Simulation summary

Within r2SCAN, RhBi$_2$CaO$_6$ [#14] is found to have a bulk over shear modulus of 1.52, a longitudinal sound speed of 4.24 km/s, a transverse sound speed of 2.51 km/s, a mean sound speed of 2.78 km/s, a Debye temperature of 346 K and a minimum lattice thermal conductivity of 0.90 W/(m K).
Zn$_5$Cu$_2$Rh [#139] was studied in r2SCAN (remark: metallic, and in good metals electrons carry most of the heat), where its bulk over shear modulus equals 2.62, its longitudinal sound speed equals 4.91 km/s, its transverse sound speed equals 2.47 km/s, its mean sound speed equals 2.77 km/s, its Debye temperature equals 351 K and its minimum lattice thermal conductivity equals 0.99 W/(m K).
Cu$_3$GeO$_4$ [#31] was studied in r2SCAN, where its bulk over shear modulus equals 3.79, its longitudinal sound speed equals 4.74 km/s, its transverse sound speed equals 2.09 km/s, its mean sound speed equals 2.36 km/s, its Debye temperature equals 311 K and its minimum lattice thermal conductivity equals 0.97 W/(m K).
Within r2SCAN, In$_2$Sr$_3$Ba$_2$ [#12] (remark: metallic, and in good metals electrons carry most of the heat) is found to have a bulk over shear modulus of 2.19, a longitudinal sound speed of 2.49 km/s, a transverse sound speed of 1.33 km/s, a mean sound speed of 1.48 km/s, a Debye temperature of 125 K and a minimum lattice thermal conductivity of 0.23 W/(m K).
copper chromium disulfide (CuCrS$_2$) [#160] was studied in r2SCAN, where its bulk over shear modulus equals 2.13, its longitudinal sound speed equals 6.00 km/s, its transverse sound speed equals 3.22 km/s, its mean sound speed equals 3.60 km/s, its Debye temperature equals 422 K and its minimum lattice thermal conductivity equals 1.1 W/(m K). In experiments on it, the Debye temperature is 261 K (polycrystal, from elastic constants, from pulse-echo speeds of sound at room temperature).
Y$_2$GeAs [#63] was studied in r2SCAN (remark: metallic, and in good metals electrons carry most of the heat), where its bulk over shear modulus equals 1.57, its longitudinal sound speed equals 5.15 km/s, its transverse sound speed equals 3.03 km/s, its mean sound speed equals 3.35 km/s, its Debye temperature equals 347 K and its minimum lattice thermal conductivity equals 0.75 W/(m K).
Within r2SCAN, SnAu$_4$Ba$_2$Ge$_3$ [#115] (remark: metallic, and in good metals electrons carry most of the heat) is found to have a bulk over shear modulus of 2.63, a longitudinal sound speed of 3.33 km/s, a transverse sound speed of 1.67 km/s, a mean sound speed of 1.88 km/s, a Debye temperature of 195 K and a minimum lattice thermal conductivity of 0.45 W/(m K).
Within r2SCAN, Cu$_6$BiO$_8$ [#225] is found to have a bulk over shear modulus of 3.25, a longitudinal sound speed of 5.75 km/s, a transverse sound speed of 2.69 km/s, a mean sound speed of 3.02 km/s, a Debye temperature of 379 K and a minimum lattice thermal conductivity of 1.1 W/(m K).